With PET-OMat-S (machine-learned potential), we obtain for Sb2InSe4Cl [C2/m] (remark: doubtful: it relaxed to a cell whose proportions differ from the given one's by over 8%) a cell volume per atom of 28.3 Å^3/atom.
Calculations on AlOZr3 [Cmcm] (+1.5% biaxial strain in the (001) plane) with HSE06 hybrid DFT yield a computed energy gap of 0.00 eV.
Calculations on TiZn2Al5 [C2/m] with HSE06 hybrid DFT yield a formation energy per atom of -0.17 eV/atom.
With DFT (PBEsol), we obtain for La3Tl4Sn2 [C2/m] a cell volume per atom of 29.4 Å^3/atom.
Calculations on PoBiBr [P3m1] (+1% uniaxial strain along [11-20]) with HSE06+D3 yield an absorption edge at α = 10 μm⁻¹ of 2.176 eV, an optical reflectance for 589 nm light of 35.92 %, a 589 nm refractive index of 3.947, an optical constant k at λ = 589 nm of 0.406, a 193 nm refractive index of 0.630 and an optical constant k at λ = 193 nm of 1.657.
When Pb2Se3Sn (alloy, Fm-3m) is measured, the band gap is 0.1 eV (film, doped, 2 K, infrared Landau-level magneto-spectroscopy). With HSE06 hybrid DFT, we obtain for Pb2Se3Sn [P-3m1] a computed energy gap of 0.46 eV.
With DFT-LDA, we obtain for Al4CoNiRu2 [P4mm] a formation energy per atom of -0.67 eV/atom.
Experimentally, unstrained Mn3Si (DO3, Fm-3m) has an ordered moment of 0.19 μB (for Mn, A,C site). Calculations on Heusler-type Mn3Si (+1% uniaxial strain along [111]) with v2-sregTM yield a DOS within ~0.2 eV of E_F of 0.551 states/eV per atom, an average Fermi velocity of 2.448 10⁵ m/s, a spin polarization near E_F of -62.61 % and a largest local spin magnetic moment μ_spin of 1.467 μB.
With DFT (PBEsol), we obtain for ThSi2-type YSi2 [I41/amd] a formation energy per atom of -0.63 eV/atom.
Calculations on Au8NbTi [P4/m] with DFT (PBEsol) yield a cell volume per atom of 16.7 Å^3/atom.
With DFT (PBEsol), we obtain for Hf5Pd [Cmmm] a formation energy per atom of -0.17 eV/atom.
With MS-B86bl, we obtain for Mn3Si4 [I4/mmm] (spins ferromagnetic) (remark: doubtful) a largest local spin magnetic moment μ_spin of 0.732 μB.